Computed values

Q: What does HSE06@PBE give for an isolated sheet of GeSiO3 (space group R-3) (number of layers: 1)?
A: The IP is 6.69 eV.

In experiments on bulk SiO2 (P42/mnm), the optical gap is 8.75 eV (single crystal, 290 K, optical absorption threshold).
Q: What does HSE06@PBE give for a (1 0 0) slab of low cristobalite (SiO2) (film 12.6 angstroms in thickness)?
A: The computed min. direct gap is 4.392 eV.

Task: estimate the GGA-PBEsol result for the (11-20) surface of Na3LiS4 (space group P-6m2) (6.5 Å film).
Answer: mean distance to the closest neighbouring atom 2.401 Å, vertical distance between the film's topmost and bottommost nuclei 4.511 Å and shortest interatomic contact 2.149 Å

Q: What does DFT-LDA give for a sheet of Bi2InSbS2Te4 (remark: doubtful)?
A: The IP is 5.28 eV.

Q: What does PBE+D3 give for Al2NP(11-20) (space group R3m) (film 5.2 angstroms in thickness)?
A: The E_vac − E_CBM is 4.36 eV.

Q: What does GGA-PBEsol give for CoCu (space group P2/m)?
A: The net magnetization is 0.77 μ_B/atom.

Task: estimate the GGA-PBE result for GaInNAs(11-20) (space group P3m1) (film 7.4 angstroms in thickness).
Answer: mean distance to the closest neighbouring atom 2.170 Å, vertical distance between the film's topmost and bottommost nuclei 6.954 Å and shortest interatomic contact 1.924 Å

Task: estimate the MACE-MPA-0 (machine-learned potential) result for Ag2ReTcO8 (space group I-4).
Answer: VRH shear modulus G 7.65 GPa, isotropic Young's modulus in the Voigt–Reuss–Hill (VRH) scheme 21.06 GPa, largest normal-mode wavenumber at the simulation cell's Brillouin-zone center 920.5 cm⁻¹, mixing energy relative to AgTcO4 and AgReO4 in the I41/a structure 2.025 meV per atom, isotropic Poisson ratio (VRH) 0.377 and isotropic aggregate VP 2.607 km s⁻¹